At the LC-ωPBE level, Ag₃F₇Zr in Cm (remark: without LO-TO splitting) shows a highest zone-center phonon of 548 cm-1.
At the r2SCAN+D3(BJ)-ATM level, Ba₃C₈Sr in C2 shows an electron effective mass of 0.55 m_e.
At the rSCAN level, Ag₂AuIn in P4/mmm (remark: doubtful: it includes the strain energy of another functional's geometry) shows a formation energy of -0.03 eV/atom.
At the MN15 level, MoN₃Y in Ama2 (+1.5% biaxial strain in the (010) plane) shows a computed band gap of 3.73 eV.
At the DFT (PBEsol) level, GeSi₃Sn₂ in I4̄m2 shows a lowest optical phonon at the zone centre (negative if imaginary) of 61.03 cm⁻¹.
According to PET-OMat-S (machine-learned potential), CuNiP in F4̄3m has a longitudinal speed of sound in a polycrystal of 5.673 km/s, a transverse speed of sound in a polycrystal of 2.728 km/s and an elastic Debye temperature of 390.5 K.
At the PET-OMat-S (machine-learned potential) level, BGa₂P₃ in P3m1 shows a bulk modulus of 94 GPa.
According to HSE06 hybrid DFT, HfO₄Zn₂ in C2/m has a shortest distance from Zn to its first shell of neighbours of 1.897 Å and a longest distance from Zn to its first shell of neighbours of 2.051 Å.
At the DD-r2SCANH level, CdCu₂SSeSiTe₂ in Cm shows a computed band gap of 1.31 eV.
According to SCAN, InGaBi2 in P3m1 has a volume of 34.6 Å³/atom.
According to PBEsol+DMFT, AuCoRh₂ in I4̄m2 has a largest lasting moment of a d shell in the paramagnet of 1.581 μB, a largest instantaneous moment of a d shell of 1.904 μB and a mass enhancement of the quasiparticles of 2.886.
According to r2SCAN meta-GGA, Fe₃Se in Cmcm has a computed band gap of 0.00 eV.
At the PET-OMat-S (machine-learned potential) level, AgCo₄ZnZr₄ in C2/m shows a transverse speed of sound in a polycrystal of 2.032 km/s and an elastic Debye temperature of 270.0 K.
According to DFT (PBEsol), ScGa4AlSb6 in P3m1 (remark: without LO-TO splitting) has a highest zone-center phonon of 317 cm-1.
At the DFT (PBEsol) level, K2MgCl2I2 in I4/mmm shows an electron effective mass of 0.39 m_e.
According to r2SCAN meta-GGA, B2 CoGa in Pm-3m has a formation energy of -0.18 eV/atom. Experiment gives it a formation enthalpy of -71 kJ/mol, or -0.37 eV/atom (B2).
According to mTASK, HfGe2 in Cmcm (+2% uniaxial strain along [001], other dimensions held) has a density of states within about 0.2 eV of the Fermi level of 0.230 states/eV per atom.
According to DFT (PBEsol), Nb2C in P-3m1 (+0.8% biaxial strain in the (10-10) plane) has a volume of 13.9 Å³/atom.
According to DFT-LDA, Ga₃MgSr in I4̄m2 (on the lattice of SrMgAl3) has a computed band gap of 0.00 eV.
At the r2SCAN+D3(BJ) level, As4Se3 in R-3m (+0.75% uniaxial strain along [1-100]) shows a volume of 22.8 Å³/atom.
At the r2SCAN meta-GGA level, Cs₂F₅KOZr in I4mm shows a lowest optical phonon at the zone centre (negative if imaginary) of 24.89 cm⁻¹.
At the DFT (PBEsol) level, Ag₅Sn in C2 (-3% biaxial strain in the (100) plane) (remark: doubtful) shows an energy relative to the unstrained cell of 13.37 meV/atom.
According to AM05, LaPd₂Sn₂ in C2/m has a density of states within about 0.2 eV of the Fermi level of 0.548 states/eV per atom.
At the evGW0@PBEsol level, CdGaAsS in R3m (+2% biaxial strain in the (0001) plane) shows a computed smallest direct gap of 1.272 eV.
According to r2SCAN meta-GGA, AlAs₃Ga₃P in Amm2 (+0.75% biaxial strain in the (001) plane) has a volume of 22.3 Å³/atom.
According to r2SCAN meta-GGA, AlInTi₃Zn in I4/mmm has a density of 5.811 g/cm³, a mean distance to the nearest neighbour of 2.813 Å, a lattice constant a of 4.052 Å, a lattice constant c of 24.43 Å, a mean distance from Al to its 12 nearest neighbours of 2.908 Å and a mean distance from In to its 12 nearest neighbours of 2.908 Å.
According to DFT (PBEsol), Sr2CoZnO2Se2 in P3m1 (-1.5% uniaxial strain along [11-20]) (remark: not the ground state) has a volume of 19.5 Å³/atom.
According to r2SCAN meta-GGA, ThSi2-type YSi2 in I41/amd (+0.5% biaxial strain in the (001) plane) has a volume of 19.2 Å³/atom. Experiment gives unstrained YSi2 (P6/mmm) a volume of 17.71 Å³/atom (diffraction).
At the DFT (PBEsol) level, CGa₂Ti₆ in P4/mmm shows a formation energy of -0.53 eV/atom.
According to PET-OMat-S (machine-learned potential), HgS₃SeZn₃ in Pmm2 has a shear modulus (Hill average) of 27.28 GPa, a Young's modulus (Hill average) of 71.13 GPa, a highest zone-centre vibration of the computed cell of 305.7 cm⁻¹, a Poisson's ratio (Hill average) of 0.303, a longitudinal speed of sound in a polycrystal of 4.288 km/s and a transverse speed of sound in a polycrystal of 2.278 km/s.
According to DFT (PBEsol), Ag₂Cl₆NaSc in R3̄ (+1% uniaxial strain along [1-100]) has a volume of 23.3 Å³/atom.
According to HSE06 hybrid DFT, GdInTm in P6₃/mmc (remark: doubtful: it includes the strain energy of another functional's geometry) has an energy of mixing from Tm2In and Gd2In in the P63/mmc structure of 92.67 meV/atom.